First-principles data

Crystal; Space group; Case; Functional; Remark; Result; experiment
AuKSe; Cmcm; -; r²SCAN; -; volume 30.0 Å³ per atom; volume = 29.27 Å³/atom (diffraction)
InSbO₄; P2₁/c; -; r²SCAN; -; mean bond length at the In site for 6-fold coordination 2.161 Å; -
Ti7InN2; Fm-3m; -; SevenNet-0 (machine-learned potential); -; softest optical mode frequency at q = 0 (negative if unstable) 93.55 cm^-1; -
Be2CuAlTe4; I-42m; -; GGA-PBEsol; -; "harmonic mean of the directional hole effective masses 0.286 m0; G_VRH 31.73 GPa; polycrystalline Young's modulus (Hill) 80.69 GPa; elastic stiffness constant C11 86.87 GPa; elastic stiffness constant C12 43.30 GPa"; -
CdPb₅S₅Se; P3m1; +1% uniaxial strain parallel to [0001]; r²SCAN; -; calculated minimum direct band gap 0.845 eV; -
ordered Mg₀.₄Zn₀.₆S₀.₂Se₀.₈; R3m; +1.6% (10-10) biaxial strain, out-of-plane dimension fixed; HSE; without LO-TO splitting; maximum zone-center phonon frequency (no LO-TO splitting) 324 cm^-1; -
tetragonal CuSrO₂; -; (001)-plane biaxial strain: -1.6%; optPBE-vdW; -; volume 13.4 Å³ per atom; -
AlGa₂AgPr; I-4m2; -; PBEsol+SOC; -; calculated energy gap 0.00 eV; -
MoCr₂Nb₂Ta; Cmmm; +2.4% (010) biaxial strain, out-of-plane dimension fixed; GGA-PBEsol; -; softest optical mode frequency at q = 0 (negative if unstable) 58.43 cm^-1; -
WO₂; Fm-3m; -; GGA-PBEsol; -; "mean density of states in a window of roughly ±0.2 eV centred on E_F 1.419 states/eV per atom; avg. Fermi velocity v_F 2.094 10⁵ m/s"; -
ordered Cs₀.₅Li₀.₅I; P4/nmm; -; HSE; -; volume 42.4 Å³ per atom; -
AuAg₃C₄N₄S₄; Pm; -; DFT-LDA; doubtful: it includes the strain energy of another functional's geometry; ΔE_mix vs. Pnnm AgCNS and Pnnm AuCNS 6.705 meV per atom; -
TiHf₂Se₃Te₃; P3m1; at 1 GPa; HSE06+D3(BJ); -; volume 24.2 Å³ per atom; -
Al₄PN₃; Pm-3m; -; TM; -; ΔE_f -0.55 eV/atom; -
GaAlBaO₄; Cc; -; HSE; -; electron effective mass m* 0.42 m0; -
Mg2CdNd; Fm-3m; -; PBEsol+SOC; -; magnetic moment 0.90 μB per atom; -